crystal  symmetry  case  theory  remark  result  experiment
Pt3Ir2Co5  P3m1  +1.5% biaxial strain in the (0001) plane  PET-OMat-S (machine-learned potential)  -  V/N 13.6 Å³/atom  -
NbAlCN  C2/m, #12  -  r2SCAN meta-GGA  -  formation enthalpy -0.73 eV per atom  -
Cd3Zn2STe4  Cm  at 2 GPa  DFT-LDA  -  orientationally averaged effective hole mass (harmonic average) 0.155 m0  -
Pd4NiAgSn2  Pmmm  -  HSE06 hybrid DFT  -  DOS near EF (about ±0.2 eV) 0.303 states/eV per atom  -
WTa2SiC4  P3m1, #156  -  rSCAN  -  DOS near EF (about ±0.2 eV) 0.456 states/eV per atom  -
TiRhCuSn  F-43m  -  HISS  doubtful: the gap is so narrow that the bands may be inverted  orientationally averaged effective hole mass (harmonic average) 0.534 m0  -
Bi2SmO4Cl  P4/mmm, #123  -  r2SCAN meta-GGA  doubtful: the cell isn't fully relaxed  V/N 17.1 Å³/atom  volume 16.90 Å³/atom (diffraction)
TaMo6Cr  Cmmm  -  optB88-vdW  -  DOS near EF (about ±0.2 eV) 0.651 states/eV per atom  -
SnTiS2Se2  C2/m, #12  -  rVV10  -  DOS near EF (about ±0.2 eV) 0.265 states/eV per atom  -
Pt4Zr3Sb4  I-42m, #121  -  DFT (PBEsol)  -  Debye temperature from elastic constants 264.7 K  -
Co2TaY2  Immm, #71  +3% biaxial strain parallel to (001), zero out-of-plane strain  r2SCAN meta-GGA  -  ⟨dNN⟩ 2.698 Å; minimum distance from Ta to its nearest neighbors 2.503 Å; longest Ta–neighbour distance in the first coordination sphere 2.503 Å  -
ordered Hf2TiSi0.5Ge1.5  Amm2, #38  [100] axis strained uniaxially by +2.4%  SOGGA  -  DOS near EF (about ±0.2 eV) 0.886 states/eV per atom; elastic strain energy 5.492 meV/atom; uniaxial stress (+ tensile, − compressive) 4.197 GPa  -